lithium lead manganese chloride Li2PbMnCl6 in P-1, No. 2, ↑↑ spin arrangement | PBEsol | calculated bandgap 1.79 eV
barium strontium iron oxide BaSrFe2O6 in P4/mmm, No. 123 | HSE12s | calculated bandgap 0.00 eV
ordered Ba0.25Ca0.75S in Cmmm, No. 65 | HSE06 | calculated bandgap 3.21 eV
Na3BrI2 in P1, P1 order with 50% unlike pairs | HSE06 | calculated bandgap 4.66 eV
intermetallic NbCo3NiAg in Cm, No. 8, Cm configuration, 33% heteroatomic pairs | HSE06 | calculated bandgap 0.00 eV
Pb3S2Te3Zn2 in Imm2, No. 44 | PBEsol (remark: doubtful: the gap is so narrow that the bands may be crossed or inverted) | calculated bandgap 0.06 eV
rock-salt YN in Fm-3m | HSE06 | calculated bandgap 1.11 eV [experiment: band gap = 1.5 eV]
cesium uranium silver selenide CsUAgSe3 in Cmcm, No. 63 | r2SCAN (remark: doubtful: the gap is so narrow that the bands may be crossed or inverted) | calculated bandgap 0.11 eV
AgCNO in R3m, No. 160 | PBEsol | calculated bandgap 1.70 eV
Ba4Zr3S10 in I4/mmm, +3% uniaxial strain along [110] | PBE0 | calculated bandgap 1.84 eV
europium hydride chloride in P4/nmm, No. 129, uniaxial strain ε = -0.5% along [110] | HSE06 | calculated bandgap 1.94 eV
GeN8PbSi4 in I-4, No. 82 | r2SCANh | calculated bandgap 3.16 eV
copper aluminium disulphide in P4_2/m, No. 84, in the CuAlSe2 lattice | HSE06 | calculated bandgap 4.38 eV [experiment: unstrained CuAlS2 (chalcopyrite, I-42d): band gap = 3.5 eV (direct)]
intermetallic Sc2FeCo3 in R-3m, No. 166, +1.6% biaxial (0001) strain at constant perpendicular cell length | WC | calculated bandgap 0.00 eV
ordered TiSi0.5Ge0.5 in C2/m, No. 12 | LDA | calculated bandgap 0.00 eV
SO2 in Aea2 | B1WC | calculated bandgap 4.41 eV
intermetallic SrPd3Cu2 in P6/mmm, No. 191 | LDA | calculated bandgap 0.00 eV
barium bismuth iodide Ba4BiI5 in Immm, No. 71, shear strain of +1.12% between the [010] and [001] directions | GW (G₀W₀@r2SCAN) | calculated bandgap 2.46 eV
intermetallic MnFe3CoNi in Pm, No. 6, in the MnFe3PdNi lattice | LDA | calculated bandgap 0.00 eV
Ga2SeS in Cm | LDA | calculated bandgap 1.06 eV
ordered MgSe0.5S0.5 in P-4m2, No. 115, uniaxial strain ε = -1% along [100] | LDA | calculated bandgap 2.56 eV
rutile-type silicon(IV) oxide | GLLB-SC | calculated bandgap 8.62 eV [experiment: optical gap = 8.75 eV (single crystal, 290 K, optical absorption threshold)]
ScNi2Pt2Au in Imm2, +2.4% biaxial strain in the (001) plane, other dimensions held | PBEsol | calculated bandgap 0.00 eV
MgPb3Se2Te2 in Cmmm, No. 65 | SCAN | calculated bandgap 0.52 eV
Mo3RuIrPt in Amm2, -1.2% uniaxial strain along [001] | PBEsol | calculated bandgap 0.00 eV
AlKO8Se2 in P-3m1, No. 164, at a pressure of 8 GPa | HSE06 | calculated bandgap 5.43 eV
palladium platinum selenide Pd4PtSe in C2/m, No. 12 | WC | calculated bandgap 0.00 eV
tungsten sulfide W3S2 in I4/mmm, No. 139 | LDA | calculated bandgap 0.00 eV
Cl2NbSe2, freestanding sheet, uniaxial strain of +2% in the sheet plane, transverse to the shortest primitive vector | HSE12 | calculated bandgap 2.40 eV
Zn2SiSe4 in I-42d | HSE06 | calculated bandgap 2.38 eV
cesium indium chloride Cs2InCl5 in P4/mmm, No. 123, uniaxial strain ε = -0.5% along [100] | LDA | calculated bandgap 2.94 eV
intermetallic Ni5Cu3In4 in P3m1, No. 156, at a pressure of 8 GPa | r2SCAN | calculated bandgap 0.00 eV